According to DFT (PBEsol), 4H-germanium (+3% [11-20]/[1-100] shear strain) has an imaginary part of the refractive index at 589 nm of 1.952, a refractive index at 193 nm of 0.795 and an imaginary part of the refractive index at 193 nm of 2.555. In the lab, unstrained Ge (Fd-3m) shows a refractive index of 4.1016 (at 2058.1 nm, 300 K).

At the DFT (PBEsol) level, BaLuCuFeO5 [P4mm] (remark: not the ground state; doubtful: two programs disagree under PBEsol) shows an imaginary part of the refractive index at 589 nm of 0.789.

At the DFT (PBEsol) level, HgTe [P63/mmc] (remark: doubtful) shows an imaginary part of the refractive index at 589 nm of 1.690.

At the r2SCAN meta-GGA level, trirutile Ta2VO6 (remark: not the ground state; doubtful: two programs disagree under PBEsol) shows an imaginary part of the refractive index at 589 nm of 0.701 and an imaginary part of the refractive index at 193 nm of 1.260.

At the DFT (PBEsol) level, tetragonal tantalum phosphide [I41md, tetragonal] (remark: doubtful: two programs disagree under PBEsol) shows an imaginary part of the refractive index at 589 nm of 2.448.

According to r2SCAN meta-GGA, orthorhombic BaBi2S4 [Cmcm, orthorhombic] (remark: doubtful) has an imaginary part of the refractive index at 589 nm of 0.317.

At the r2SCAN meta-GGA level, trigonal Hf2Pt3Si4 [P-3m1, trigonal] (remark: doubtful: two programs disagree under PBEsol) shows an imaginary part of the refractive index at 589 nm of 2.111 and a refractive index at 193 nm of 2.115.

At the SCAN level, orthorhombic Ti2WMoS8 [Pmm2, orthorhombic] (remark: doubtful) shows an imaginary part of the refractive index at 589 nm of 0.719.

At the r²SCAN+rVV10 level, monoclinic Hf2V6SiGe3 [C2, monoclinic] (remark: doubtful) shows an imaginary part of the refractive index at 589 nm of 3.279.

According to DFT (PBEsol), Cu6Sn2BiSb [P-6m2] (remark: doubtful) has an imaginary part of the refractive index at 589 nm of 4.624.

According to DFT (PBEsol), InGeP [P63mc] (-4.5% biaxial strain in the (11-20) plane) (remark: doubtful) has an imaginary part of the refractive index at 589 nm of 5.013.

At the DFT (PBEsol) level, hexagonal Hf6AlGa [P-6m2, hexagonal] (remark: doubtful: two programs disagree under PBEsol) shows an imaginary part of the refractive index at 589 nm of 3.196.

According to rev-vdW-DF2, orthorhombic Ti2SnMoS8 [Pmm2, orthorhombic] (remark: doubtful) has an imaginary part of the refractive index at 589 nm of 1.732.

At the DFT (PBEsol) level, monoclinic AuBi2S3F [P21/m, monoclinic] (remark: doubtful) shows an imaginary part of the refractive index at 589 nm of 2.130.

At the DFT (PBEsol) level, tetragonal FeCo2Ga3 [P4/mmm, tetragonal] (remark: doubtful) shows an imaginary part of the refractive index at 589 nm of 2.974 and a refractive index at 193 nm of 2.672.

At the r2SCAN meta-GGA level, monoclinic CuNiCo2O4 [P2/m, monoclinic] (remark: doubtful: two programs disagree under PBEsol) shows an imaginary part of the refractive index at 589 nm of 1.890 and an imaginary part of the refractive index at 193 nm of 1.475.